Simulation summary

LDA run on 3C-SiC in F-43m, (110) surface, 4.6 Å film, hydrogen-capped finished: electron affinity = 2.84 eV
SevenNet-l3i5 (machine-learned potential) run on manganese phosphide (MnP) in Pnma finished: volume = 12.0 Å³ per atom; vs measured: volume 12.34 Å³/atom (diffraction)
HSE06@PBE run on MgZn2O3 in P3m1 finished: calculated widest gap near the Fermi level = 3.032 eV, calculated gap between filled and empty levels = 3.032 eV; vs measured: MgZn2O3 (alloy, P63mc): band gap 3.99 eV (film, optical transmission)
LDA run on BiSb3S3Te3 in Cm, nanosheet, 1 ML finished: formation energy = -0.15 eV per atom
PET-MAD-S 1.6 (machine-learned potential) run on LaB5C in P4mm, (110) surface, 14.7 Å film finished: surface energy = 2.06 J/m²
PBE run on PdNiGeSi(010) surface in Pmc2_1, 18.2 Å thick layer finished: mean distance to the nearest neighbour = 2.373 Å, distance between the film's outermost nuclei = 16.84 Å, shortest distance between two atoms = 2.333 Å
LDA run on LaH3 in Fm-3m, (110) surface, 9.8 Å film (remark: doubtful: it includes the strain energy of another functional's geometry) finished: surface energy = 1.00 J/m²
PBEsol run on Hf4Ta3NbRe4 in P2/m finished: volume = 18.1 Å³ per atom
GLLB-SC run on Sn2Ge2SSe3 in Pm, nanosheet, 2L finished: calculated smallest direct gap = 0.730 eV
WC run on Ta4Ti2NbVB8 in C2/m (remark: doubtful: it includes the strain energy of another functional's geometry) finished: formation energy = -0.64 eV per atom
PBEsol run on Cs2LiGaH6 in P-3m1 finished: static dielectric constant = 8.9
PBEsol run on orthorhombic osmium diboride finished: lattice constant a = 2.866 Å, lattice constant b = 4.679 Å, lattice constant c = 4.070 Å, density = 12.89 g/cm³, mean distance to the nearest neighbour = 1.936 Å, shortest distance between two atoms = 1.818 Å; vs measured: a = 2.872, b = 4.684, c = 4.076 Å (diffraction, on the paper's own axes), density 12.83 g/cm³ (orthorhombic, theoretical density)
PBE run on MoRh(11-20) surface in P-6m2, 4.1 Å thick layer finished: work function = 4.54 eV
LDA run on SrPtAs(11-20) surface in P6_3/mmc, 6.3 Å thick layer finished: surface energy = 1.20 J/m²
PBEsol run on GeSi2O6 in C2 finished: volume = 13.1 Å³ per atom
LDA run on Cu2NI(100) surface in I-4m2, 3.5 Å thick layer finished: density of states within about 0.2 eV of the Fermi level = 0.857 states/eV per atom